Calculations on the Ga2S2Te(010) surface (space group Cc, #9) (13.9 Å thick layer) with HSE06 hybrid DFT yield a computed energy band gap of 1.80 eV.

Calculations on a (010) slab of ordered Mg0.5Cd0.5S (~13 Å thick, outermost Mg replaced by Zn) with HSE06 hybrid DFT yield a computed energy band gap of 1.20 eV.

With HSE12s, we obtain for ordered V2Ge0.5Si0.5N (space group P-6m2, #187) a computed energy band gap of 0.00 eV.

Calculations on a (10-10) film of CrPdP (about 11 Å thick, with Mn for the outermost Cr) with HSE06 hybrid DFT yield a computed energy band gap of 0.00 eV.

With HSE06 hybrid DFT, we obtain for the GeRu2Ta(100) surface (space group I4/mmm, #139) (4.1 Å thick layer) a computed energy band gap of 0.00 eV.

Calculations on the BaCuMg(101) surface (space group P4/nmm, #129) (7.8 Å thick layer) with r2SCAN meta-GGA yield a computed energy band gap of 0.00 eV.

Calculations on the Ir3Rh5(110) surface (space group P4/mmm, #123) (5.7 Å thick layer) with r2SCAN meta-GGA yield a computed energy band gap of 0.00 eV.

Calculations on an isolated sheet of ordered Sb2S0.5Se0.5Te2 (space group Cm, #8) (number of layers: 2) with LAK yield a computed energy band gap of 0.34 eV.

Calculations on the (010) surface of Ti3Sn (space group Cmcm) (15.6 Å film) with PBEsol+DMFT yield a computed energy band gap of 0.00 eV.

With r2SCAN meta-GGA, we obtain for CoNi2Pd (space group R3m, #160) a computed energy band gap of 0.00 eV.

Calculations on the AlRu4Ta3(11-20) surface (space group R-3m, #166) (10.9 Å thick layer) with HSE06 hybrid DFT yield a computed energy band gap of 0.00 eV.

Experimentally, bulk GaNb5Sn2 (I4/mcm) has a band gap of 0 eV (a metal, no gap). Calculations on the GaNb5Sn2(010) surface (space group C2/c, #15) (10.6 Å thick layer) with HSE06 hybrid DFT yield a computed energy band gap of 0.00 eV.